HSE06 predicts that orthorhombic GdInO3 has a computed direct band gap of 4.24 eV and a computed SOC-corrected band gap of 4.23 eV.
HSE06 gives SrTiN2 (space group P4/nmm, no. 129) a computed direct band gap of 1.94 eV and a computed SOC-corrected band gap of 1.92 eV. When it is measured, the band gap is 1.63 eV (polycrystal, optical absorption edge).
HSE06 predicts that ordered KTe0.5S1.5 (space group P21/c, no. 14) has a computed direct band gap of 3.36 eV.
HSE06 gives Ba7TiN6 (space group Pbcn) a computed direct band gap of 2.07 eV.